Calculated properties

| Formula | Space group | System | Method | Volume [Å³/atom] | measured |
|---|---|---|---|---|---|
| LaReSi2 | Cmcm | - | DFT-PBEsol | 19.0 | - |
| intermetallic YbHgSn | #189 | - | DFT (r2SCAN) | 25.8 | - |
| BiSbBr2 | #12 | - | r²SCAN+D4 | 34.7 | - |
| sodium ruthenium phosphide (NaRuP) | #129 | - | r²SCAN+rVV10 | 17.4 | - |
| NaTaOCl4 | #5 | - | r²SCAN+rVV10 | 22.2 | - |
| Al2VO4(PO4) | #5 | - | PBE0 | 17.7 | - |
| intermetallic PtCuBe2 | #4 | - | DFT (r2SCAN) | 10.9 | - |
| TlC2O2 | #12 | - | r²SCAN+rVV10 | 14.9 | - |
| ThH2Br2 | #186 | - | optB86b-vdW | 19.4 | - |
| tetragonal Mg2TiO4 | - | - | DFT (r2SCAN) | 10.7 | - |
| barium palladium oxide (Ba2PdO4) | #139 | - | DFT (r2SCAN) | 15.6 | - |
| tetragonal scheelite BiVO4 | - | NSP calculation | r²SCAN+rVV10 | 12.6 | BiVO4 (Pbcn): volume 13.46 Å³/atom (diffraction) |